{"compound": "SrNi4O8", "space_group": "R-3m, rhombohedral", "system": "start: r²SCAN+U", "method": "DFT (r2SCAN+U)", "Hubbard-corrected r2SCAN band gap underlying one-shot GW [eV]": 0.57}
{"compound": "Tb7Cu3Te12", "space_group": "P1", "method": "r²SCAN", "E_form [eV/atom]": -1.35}
{"compound": "NiAs-type palladium antimonide", "method": "r²SCAN", "crystal density [g cm⁻³]": 9.17, "energy relative to competing phases [meV/atom]": -33, "atomization energy per atom [eV/atom]": 3.74, "N(E_F) [per eV per atom]": 0.41, "measured": "density = 9.41 g/cm³ (sudburyite, X-ray density)"}
{"compound": "GaSiTe", "space_group": "R-3m, rhombohedral", "method": "HSE", "calculated minimum direct band gap [eV]": 1.71, "calculated band gap including spin-orbit coupling [eV]": 1.29}
{"compound": "TaRh2", "space_group": "Pnma, orthorhombic", "system": "nonmagnetic calculation", "method": "r²SCAN", "crystal density [g cm⁻³]": 14.17, "atomization energy per atom [eV/atom]": 6.90, "N(E_F) [per eV per atom]": 0.424}
{"compound": "TmAgW2O8", "space_group": "I-4, tetragonal", "method": "r²SCAN", "remark": "4f moments left out", "net magnetization [Bohr magnetons per atom]": 0.00}
{"compound": "Bi3Se4", "space_group": "R-3m, rhombohedral", "method": "r²SCAN", "average volume per atom [Å3/atom]": 30.2, "measured": "volume = 29.67 Å³/atom (diffraction)"}
{"compound": "AlB2-type vanadium diboride(11-22) surface", "method": "r²SCAN", "work function φ [eV]": 4.69, "measured": "VB2 (P6/mmm): work function = 3.88 eV (probably effective work function, type uncertain, thermionic emission)"}
{"compound": "CuPt2Se4", "space_group": "Fd-3m", "method": "r2SCAN+rVV10", "bulk modulus [GPa]": 97}
{"compound": "Y4NiMnCr2O12", "space_group": "P-1", "method": "r²SCAN", "crystal density [g cm⁻³]": 5.85, "energy relative to competing phases [meV/atom]": 7, "atomization energy per atom [eV/atom]": 6.30}
{"compound": "HfSiO4", "space_group": "I41/amd", "method": "HSE", "calculated minimum direct band gap [eV]": 7.61, "calculated band gap including spin-orbit coupling [eV]": 7.24, "crystal density [g cm⁻³]": 6.94, "energy relative to competing phases [meV/atom]": -22, "measured": "density = 6.976 g/cm³ (hafnon, zircon type, from X-ray cell); HfSiO4 (amorphous): band gap = 6.0 eV"}
{"compound": "La3HgO", "space_group": "Pm-3m, cubic", "method": "r2SCAN, with independent particles", "imaginary part of the film's refractive index at 193 nm": 1.43, "film refractive index at 193 nm": 0.99, "absorber thickness for OD = 3 at λ = 193 nm [nm]": 79}
{"compound": "GaAl4Sb5", "space_group": "R3m, rhombohedral", "system": "temperature: 300", "method": "r2SCAN+rVV10", "c-axis lattice thermal conductivity at 300 K from the Boltzmann transport equation with r2SCAN [W m⁻¹ K⁻¹]": 29.06}
{"compound": "V8O", "space_group": "P4_2/mnm, tetragonal", "method": "r²SCAN", "elastic shear modulus [GPa]": 71, "Young's modulus E [GPa]": 191}
{"compound": "Y2Si3", "space_group": "Imm2, orthorhombic", "method": "r²SCAN", "E_form [eV/atom]": -0.67}
{"compound": "CuCrF6", "space_group": "R-3, rhombohedral", "method": "r2SCAN+U", "elastic shear modulus [GPa]": 49, "Young's modulus E [GPa]": 114}
{"compound": "Y3Pd2(10-10) surface", "space_group": "R-3, rhombohedral", "method": "DFT-LDA", "work function φ [eV]": 3.54}
{"compound": "Na3Cd2Cl7", "space_group": "Cmc21", "method": "AMSET without the carriers' screening of phonons (r2SCAN's bands fitted to HSE06's, with spin-orbit coupling)", "AMSET-calculated hole mobility μ_h at 900 K [cm²/Vs]": 0.0, "peak thermoelectric power factor (PF) for holes calculated with AMSET at 900 K [μW/(cm K²)]": 0.4, "AMSET thermopower at 900 K for 10¹⁹ cm⁻³ hole doping [μV/K]": 610, "figure of merit zT at 900 K and optimal hole doping, using an assumed value of κ_l": 0.03, "μ_h (AMSET, 900 K, second-best axis) [cm²/Vs]": 0.0, "Fröhlich scattering rate for holes in the pristine material at 900 K [per ps]": 3121.0}
{"compound": "CsCl-type RhZn", "method": "r²SCAN", "E_form [eV/atom]": -0.44}
{"compound": "Cu3Mg2SbO6", "space_group": "R-3c, rhombohedral", "method": "strained cells' levels (r2SCAN, without spin-orbit coupling)", "electron DP constant [eV]": 5.4}
{"compound": "Ti6O", "space_group": "P-31m", "method": "r²SCAN", "net magnetization [Bohr magnetons per atom]": 0.00}
{"compound": "BaAg2SiS4(001) surface", "space_group": "I-42m, tetragonal", "method": "r2SCAN+rVV10", "surface energy [J/m^2]": 0.52}
{"compound": "Cd2TeSe", "space_group": "P-4m2", "system": "start: r²SCAN", "method": "G0W0@r2SCAN", "G0W0-corrected r2SCAN minimum direct band gap [eV]": 1.59, "E_g,dir − E_g (G0W0 on r2SCAN) [eV]": 0.00}
{"compound": "Ba4Zn3Ga", "space_group": "Pmm2, orthorhombic", "method": "r2SCAN+rVV10", "E_form [eV/atom]": -0.26}
{"compound": "Li3LuI6", "space_group": "C2, monoclinic", "method": "HSE", "calculated minimum direct band gap [eV]": 4.52}
{"compound": "Bi2O2(C4O4)", "space_group": "C2/m, monoclinic", "method": "HSE06+D3", "HSE06-BTE average κ_lat at 300 K with no isotope scattering [W m⁻¹ K⁻¹]": 2.40}
{"compound": "NaSn3Se4", "space_group": "I4/mmm, tetragonal", "method": "r2SCAN+rVV10", "net magnetization [Bohr magnetons per atom]": 0.00}
{"compound": "α-calcium pentafluoroaluminate", "method": "r²SCAN", "a-axis lattice thermal conductivity at 300 K (r2SCAN, phonon BTE) [W m⁻¹ K⁻¹]": 5.19, "κ_ph(300 K) parallel to b from the Peierls–Boltzmann equation at the r²SCAN level [W m⁻¹ K⁻¹]": 3.29, "c-axis lattice thermal conductivity at 300 K from the Boltzmann transport equation with r2SCAN [W m⁻¹ K⁻¹]": 5.71, "κ-weighted median phonon MFP (r2SCAN, BTE, 300 K) [nm]": 7.4, "isotopically pure average lattice thermal conductivity at 300 K (r2SCAN, BTE) [W m⁻¹ K⁻¹]": 4.69, "τ_4ph⁻¹/τ_tot⁻¹ for heat-carrying modes (r2SCAN-BTE, T = 300 K) [%]": 23.1}
{"compound": "LiBaSb", "space_group": "P6_3/mmc, hexagonal", "method": "HSE", "calculated band gap [eV]": 1.26}
{"compound": "Mo5Ge3(101) surface", "space_group": "I4/mcm, tetragonal", "method": "GGA-PBEsol", "work function φ [eV]": 4.48}
{"compound": "orthorhombic bismuth ferrite", "method": "r²SCAN", "E_form [eV/atom]": -1.46}
{"compound": "LaSeBr", "space_group": "P2_1/c, monoclinic", "system": "temperature: 300", "method": "r2SCAN+rVV10", "largest principal value of the r2SCAN BTE lattice thermal conductivity tensor at 300 K [W m⁻¹ K⁻¹]": 1.45, "isotopically pure average lattice thermal conductivity at 300 K (r2SCAN, BTE) [W m⁻¹ K⁻¹]": 1.14, "τ_4ph⁻¹/τ_tot⁻¹ for heat-carrying modes (r2SCAN-BTE, T = 300 K) [%]": 17.0, "κ-weighted median phonon MFP (r2SCAN, BTE, 300 K) [nm]": 4.8, "a-axis lattice thermal conductivity at 300 K (r2SCAN, phonon BTE) [W m⁻¹ K⁻¹]": 0.83, "κ_ph(300 K) parallel to b from the Peierls–Boltzmann equation at the r²SCAN level [W m⁻¹ K⁻¹]": 1.45}